Computed values

According to hybrid DFT (HSE06), substitutional Bi on the Si site (Bi_Si) in thortveitite-type lutetium pyrosilicate (1 out of 8) has a calculated largest spacing between adjacent energy levels near the Fermi level of 2.979 eV, a calculated gap between the highest occupied and lowest unoccupied levels of 1.901 eV, a net spin magnetic moment per cell of 1 Bohr magnetons and a maximum atom-resolved spin moment of 0.366 Bohr magnetons. Measurements on undoped Lu2Si2O7 (C2/m) find an optical gap of 7.15 eV (10 K, exciton peak in synchrotron VUV luminescence excitation). According to hybrid DFT (HSE06), SrPd2Ga (P63/mmc) has an electronic density of states near the Fermi level (within about 0.2 eV) of 0.390 states/eV per atom. According to hybrid DFT (HSE06), FeNi5(110) (P4/mmm) (6.9 Å thick film) (remark: doubtful: it includes the strain energy of another functional's geometry) has a surface energy σ of 1.5 J/m2. At the DFT (r2SCAN) level, As4Ba4Mn3N2Ni (P1) (remark: doubtful) shows a formation enthalpy of -0.9 eV per atom. At the DFT (PBEsol) level, substitutional Zn on the Mg site (Zn_Mg) in MgO3Pt (R3c) (1 out of 8) (remark: doubtful) shows an Im(ñ) at 589 nm of 1.282. At the rev-vdW-DF2 level, Ba substituting for Ta in Ta2N (P-31m) (1 in 18) shows an electronic density of states near the Fermi level (within about 0.4 eV) of 0.364 states/eV per atom. At the MACE-MPA-0 (machine-learned potential) level, the (110) surface of Sr5Au4Ge (P4/mmm) (10.6 Å film) shows a surface energy σ of 0.4 J/m2. According to DFT (r2SCAN), Hf4MgN5 (I4/m) has a mean atomic volume of 11 Å3/atom. According to vdW-DF2, Fe2NiPt (I-4m2) (remark: doubtful: it includes the strain energy of another functional's geometry) has a formation enthalpy of 0.0 eV per atom. According to HISS, a (110) film of Cr4Al (about 9 Å thick ({310} on the underlying cubic axes), with V for the outermost Cr) has an electronic density of states near the Fermi level (within about 0.2 eV) of 0.448 states/eV per atom. According to hybrid DFT (HSE06), Ge7Si4Sn5 (P3m1) has a calculated gap between the highest occupied and lowest unoccupied levels of 0.144 eV. According to TM, Al4Mo3Nb (I4mm) has an electronic density of states near the Fermi level (within about 0.4 eV) of 0.657 states/eV per atom and a mixing enthalpy with respect to P4/nmm MoAl and P4/nmm NbAl of 10.53 meV per atom. According to hybrid DFT (HSE06), Cd4Zn3S6Se (R3m) has a calculated largest spacing between adjacent energy levels near the Fermi level of 1.723 eV and a calculated gap between the highest occupied and lowest unoccupied levels of 1.723 eV. At the BEEF-vdW level, double perovskite lanthanum zinc titanate(010) (8.4 Å thick film) shows an electron affinity (EA) of 3.0 eV. According to DD-r2SCANH, substitutional P on the O site (P_O) (site 1 of 4) in CaGa4O7 (C2/c) (1 out of 14) has a calculated gap between the highest occupied and lowest unoccupied levels of 0.000 eV. According to r2SCAN+rVV10, the (100) surface of Hf4Fe (I4/m) (7.7 Å film) (remark: doubtful: it includes the strain energy of another functional's geometry) has a surface energy σ of 2.3 J/m2. At the DFT (r2SCAN) level, substitutional Se on the O site (Se_O) (site 8 of 8) in silica (P1) (1 out of 40) (remark: doubtful: the cell isn't fully relaxed) shows a substitution energy of 4.4 eV. At the BEEF-vdW level, Al4Cu2Ti3(010) (C2/m) (8.5 Å thick film) shows an electron work function of 4.6 eV. According to hybrid DFT (HSE06), substitutional Sn on the Si site (Sn_Si) in post-perovskite magnesium metasilicate (1 out of 12) has a substitution energy of 4.5 eV. At the hybrid DFT (HSE06) level, the (101) surface of Ti5WCo4 (P4/mmm) (11.8 Å film) shows an electronic density of states near the Fermi level (within about 0.2 eV) of 0.735 states/eV per atom. At the hybrid DFT (HSE06) level, RhIn2 (I4/mcm) (remark: doubtful: it includes the strain energy of another functional's geometry) shows a formation enthalpy of -0.5 eV per atom. At the DFT (PBEsol) level, the (100) surface of PtNi8 (I4/mmm) (11.2 Å film) shows an electronic density of states near the Fermi level (within about 0.2 eV) of 1.747 states/eV per atom, a spin polarisation in the vicinity of the Fermi level of -74.49 % and a maximum atom-resolved spin moment of 0.772 Bohr magnetons. At the hybrid DFT (HSE06) level, substitutional Ge on the P site (Ge_P) (site 2 of 6) in As2Mo3P6W (Cm) (1 out of 18) shows a substitution energy of 1.2 eV. At the hybrid DFT (HSE06) level, sodium ozonide(010) (Imm2) (13.5 Å thick film) (remark: doubtful: it includes the strain energy of another functional's geometry) shows a surface energy σ of 0.5 J/m2. At the DFT-LDA level, BiFeO6Pb2(010) (C2/m) (8.5 Å thick film) (remark: not the ground state; doubtful: it includes the strain energy of another functional's geometry) shows a surface energy σ of 1.2 J/m2. At the hybrid DFT (HSE06) level, a neutral vacant Cd site (Va_Cd) (site 2 of 3) in Cd3MgSeTe3 (Pmm2) (32 atoms per supercell) shows a calculated gap between the highest occupied and lowest unoccupied levels of 0.000 eV. According to hybrid DFT (HSE06), Ag4Cu(110) (P4/mmm) (6.1 Å thick film) has an electronic density of states near the Fermi level (within about 0.2 eV) of 0.270 states/eV per atom. At the DFT (PBEsol) level, indium bismuthide (P63mc) shows an electronic density of states near the Fermi level (within about 0.4 eV) of 0.110 states/eV per atom. According to hybrid DFT (HSE06), the (110) surface of Rb2PdCl3I (Amm2) (8.2 Å film) has a calculated E_g (direct) of 2.691 eV. At the hybrid DFT (HSE06) level, CGe3Si2(11-20) (P3m1) (9.2 Å thick film) shows a valence band maximum below the vacuum level of 4.7 eV. At the rMS-RPBEl level, CY3(11-20) (R-3m) (7.1 Å thick film) shows a calculated E_gap of 0.0 eV. At the r2SCAN+rVV10 level, a neutral F interstitial in CrSb3S8 (R-3m) (24-atom cell, from the pure elements) (remark: doubtful: it includes the strain energy of another functional's geometry) shows a formation enthalpy of -1.0 eV.